Ruddlesden–Popper O7Sr3Ti2; HSE06; computed Eg 3.4 eV [measured: band gap = 3.22 eV (powder, photoelectrochemical photocurrent spectrum)]
MgTa2O6 [P42/mnm], (110) surface; r²SCAN; γ_surf 1.1 J m-2
orthorhombic Sb2Se2Te [Pnma]; r2SCAN+rVV10; formation enthalpy -0.2 eV atom⁻¹
orthorhombic KRb2Te3 [Pbam]; r2SCAN+rVV10 with independent particles and HSE06's gap; spread of the absorption onset energy E_onset between polarisations 1.40 eV; independent-particle electronic dielectric constant 5.57; theoretical maximum solar cell efficiency for a film 500 nm thick 19.0 %; α at λ = 589 nm 8.13 per μm